[DFT-r2SCAN] silver gold selenide AgAuSe2 (space group C2/m): density of states within about 0.2 eV of the Fermi level = 0.131 states/eV per atom
[r2SCAN+D3(BJ)] hafnium zirconium titanium selenide HfZrTiSe6 (space group P312), under 1.5 GPa (remark: without LO-TO splitting): highest zone-center phonon frequency = 267 cm-1
[OFR2] LiH3N3C3O3Cl (space group R3m): volume = 11.4 Å³/atom; vs lab value: volume = 11.57 Å³/atom (298 K, diffraction)
[SevenNet-l3i5 (machine-learned potential)] MgGa2Te3Se (space group P1) (remark: without LO-TO splitting): highest zone-center phonon frequency = 245 cm-1
[DFT-PBEsol] Ca2SnTe3 (space group Immm), -1% uniaxial strain along [010]: volume = 31.2 Å³/atom
[DFT (LDA)] AgMg2Ga (space group R3m): mean Fermi velocity = 8.920 10⁵ m/s
[DFT-r2SCAN] Ga3NPSb (space group P3m1), under 6 GPa (remark: without LO-TO splitting): highest zone-center phonon frequency = 605 cm-1
[DFT-PBEsol] lead tin sulfide Pb2SnS3 (space group Immm), +0.5% biaxial strain parallel to (010): theoretical band gap = 0.00 eV
[DFT-HSE06] In6P3NSb2 (space group P3m1): volume = 26.7 Å³/atom
[DFT-r2SCAN] intermetallic SrAg2Al3 (space group P6/mmm): density of states within about 0.2 eV of the Fermi level = 0.278 states/eV per atom
[MS0] RbNaCdSnS4 (space group I-4): volume = 27.9 Å³/atom
[r2SCAN+SOC] Sr3GeN3 (space group R-3): volume = 18.9 Å³/atom
[BEEF-vdW] ZrPt2S2Te4 (space group P3m1), +2.25% (0001) biaxial strain, out-of-plane dimension fixed: density of states within about 0.2 eV of the Fermi level = 0.428 states/eV per atom, energy relative to the unstrained cell = 9.274 meV/atom, mean in-plane stress, positive in tension = 2.238 GPa
[DFT-PBEsol] intermetallic TiAuAl (space group I4mm) (remark: without LO-TO splitting): highest zone-center phonon frequency = 310 cm-1
[SevenNet-l3i5+D3(BJ) (machine-learned potential)] Cs2MgH4 (space group I4/mmm): volume = 19.0 Å³/atom; vs lab value: Cs2MgH4 (Pnma): volume = 23.59 Å³/atom (diffraction)
[DFT-r2SCAN] GaIn6P2As5 (space group R3m) (remark: doubtful: the gap is so narrow that the bands may be inverted): hole mass (harmonic mean over directions) = 0.065 m_e
[DFT-PBEsol] paraelectric BaAl2O4, strained +5.4% in shear between [1-100] and [0001]: lowest optical phonon at the zone centre (negative if imaginary) = 51.56 cm⁻¹, mean electronic relative permittivity = 3.069, long-wavelength refractive index (mean over directions) = 1.752; vs lab value: unstrained BaAl2O4 (P63): refractive index = 1.683 (at 589 nm)
[DFT-r2SCAN] InGaPAs (space group Pmm2), -3.6% uniaxial strain along [001]: lattice constant a = 4.115 Å, lattice constant b = 4.141 Å, lattice constant c = 5.607 Å, density = 5.048 g/cm³, mean distance to the nearest neighbour = 2.450 Å, shortest distance from Ga to its first shell of neighbours = 2.404 Å
[DFT-r2SCAN] intermetallic Mg4IrAuSn2 (space group P-6m2): density = 7.529 g/cm³, mean distance to the nearest neighbour = 2.715 Å, lattice constant a = 4.620 Å, lattice constant c = 8.637 Å, mean distance from the Au site to its 11 nearest neighbours = 2.956 Å
[DFT-r2SCAN] Li6YLuP4 (space group C2/m): theoretical smallest direct gap = 0.551 eV
[PET-MAD-S 1.6 (machine-learned potential)] intermetallic ZrMoPt4 (space group Pmmm): volume = 16.1 Å³/atom
[vdW-DF3-opt1] L12 TiIr3 (space group Pm-3m): volume = 14.2 Å³/atom; vs lab value: volume = 14.36 Å³/atom (diffraction)
[DFT-HSE06] scandium silver selenide ScAgSe2 (space group P-421m): theoretical smallest direct gap = 1.429 eV
[DFT-PBEsol] tantalum vanadium germanide TaVGe (space group P-62m): volume = 15.0 Å³/atom
[B3LYP] rubidium bismuth telluride RbBiTe2 (space group R-3m): theoretical smallest direct gap = 2.267 eV
[DFT-HSE06] intermetallic Ta5W4 (space group P-3m1): formation energy = -0.10 eV/atom
[DFT-PBEsol] silver gold oxide AgAuO2 (space group Cmcm) (remark: doubtful: it relaxed to a cell whose proportions differ from the given one's by over 8%): volume = 14.8 Å³/atom
[DFT-r2SCAN] L12 Pt3In, +3.6% [001] uniaxial strain, lateral dimensions fixed: mean distance to the nearest neighbour = 2.838 Å, shortest distance from In to its first shell of neighbours = 2.838 Å, longest distance from In to its first shell of neighbours = 2.890 Å
[DFT-r2SCAN] hafnium vanadium phosphide Hf3VP4 (space group P3m1) (remark: doubtful; without LO-TO splitting): highest zone-center phonon frequency = 380 cm-1
[DFT-PBEsol] intermetallic V3Mo5 (space group P4/mmm), under 8 GPa: volume = 13.9 Å³/atom
[r2SCAN+D3(BJ)] radium tin fluoride RaSnF6 (space group R-3), under 3 GPa: static dielectric constant = 7.2
[DFT (LDA)] Pb3ZnSTe3 (space group R3m): volume = 27.5 Å³/atom